double perovskite Ba2YbRuO6: theory against experiment

Lattice constant a: calculated: PBEsol 8.245 Å | experiment: 8.275 Å (100 K, neutron powder diffraction)